First-principles data

| compound | symmetry | case | theory | remark | result | experiment |
|---|---|---|---|---|---|---|
| HfZr2MoN4 | P-6m2 | - | r2SCAN meta-GGA | - | volume 11.4 Å³/atom | - |
| HfNb3V2N6 | P3m1 | - | BEEF-vdW | - | volume 10.3 Å³/atom | - |
| HfTeH2 | R3m | - | DFT (PBEsol) | without LO-TO splitting | highest zone-center phonon frequency 1306 cm-1 | - |
| HfNb5 | Cmmm | at p = 7.5 GPa | BEEF-vdW | - | density of states within about 0.2 eV of the Fermi level 1.451 states/eV per atom | - |
| PbO | P213 | on the lattice of SnO | DSH | - | computed smallest direct gap 3.303 eV | unstrained PbO (P4/nmm): smallest direct gap 2.84 eV (300 K, optical absorption) |
| Rb2K2Sr3CaSb4 | Fmm2 | - | DFT (PBEsol) | - | lowest optical phonon at the zone centre (negative if imaginary) 32.45 cm⁻¹ | - |
| ScAu4 | I4/m | +2.4% uniaxial strain along [110] | HSE06 hybrid DFT | - | computed band gap 0.00 eV | - |
| MgHf3N | Pm-3m | - | r2SCAN meta-GGA | - | volume 17.5 Å³/atom | - |